Calculated properties

At the PBEsol level, SnTiSi₂O₈ (Cmmm, #65) (remark: doubtful: it includes the strain energy of another functional's geometry) shows a ΔE_f of -2.54 eV atom⁻¹. At the PBEsol level, HfVO₄ (Pc, #7) shows a shortest bond length from V to its first coordination sphere of 1.814 Å and a maximum first-shell bond length around vanadium of 2.241 Å. According to PBEsol, YScGaN₃ (P3m1, #156) (biaxial ε_∥ = -3.6%, (0001) plane) has a length of lattice vector a of 3.116 Å, a c-axis length of 7.837 Å, a ρ of 6.188 g/cm^3, an average nearest-neighbor distance ⟨d_NN⟩ of 2.195 Å, a shortest bond length from Y to its first coordination sphere of 2.312 Å and a maximum first-shell bond length around yttrium of 2.319 Å. At the HSE03 level, Ga₃P₂As (P3m1, #156) shows a computed energy gap of 1.69 eV. At the PBEsol level, Be (P63/mmc) (at 16 GPa) shows a computed energy gap of 0.00 eV. Experiment gives Be (P63/mmc) at ambient pressure a band gap of 0 eV (a metal, no gap). At the MACE-MPA-0 (machine-learned potential) level, InGa₂N₃ (P3m1, #156) (-1.2% [1-100] uniaxial strain) shows a volume per atom of 13.0 A^3/atom. According to LDA, GaBN₂ (P3m1, #156) has a reciprocal of the direction-averaged inverse hole effective mass of 0.719 m_e. At the MACE-MPA-0 (machine-learned potential) level, rutile SnO2 (P42/mnm) (started as Imma) shows a Voigt–Reuss–Hill shear modulus of 84.55 GPa, a polycrystalline Young's modulus (Hill) of 218.2 GPa, a C11 of 218.8 GPa, a C12 of 139.3 GPa, a C13 of 130.1 GPa and a C33 of 355.1 GPa. Measurements on it find a shear modulus of 101.7 GPa, a Young's modulus of 233 GPa, a C11 of 262 GPa (single crystal, ultrasonic pulse superposition), a C12 of 177.2 GPa (cassiterite (rutile structure), 298 K), a C13 of 155.5 GPa (cassiterite (rutile structure), 298 K) and a C33 of 449.6 GPa (single crystal). According to PBEsol, CrNbN₂ (P-6m2, #187) (moments aligned ferromagnetically) has a DOS near E_F (about ±0.4 eV) of 0.599 states/eV per atom and a largest local magnetic moment (spin contribution) of 0.461 μB. At the PBE level, ordered GaP₀.₂₅As₀.₇₅ (R3m, #160) (-1.5% [0001] uniaxial strain) shows a reciprocal of the direction-averaged inverse hole effective mass of 0.097 m_e, a total energy per atom referenced to zero strain of 2.221 meV atom⁻¹ and a σ_uniaxial (tensile > 0) of -1.941 GPa. According to PBEsol, CaSc₂ZrO₆ (P2₁/c, #14) has a reciprocal of the direction-averaged inverse hole effective mass of 1.143 m_e. At the PBE0 level, cubic BaTiO₃ (Pm-3m, #221) (shear strain of +2.25% between the [110] and [001] directions) (remark: doubtful: it includes the strain energy of another functional's geometry) shows a total energy per atom referenced to zero strain of 2.845 meV atom⁻¹.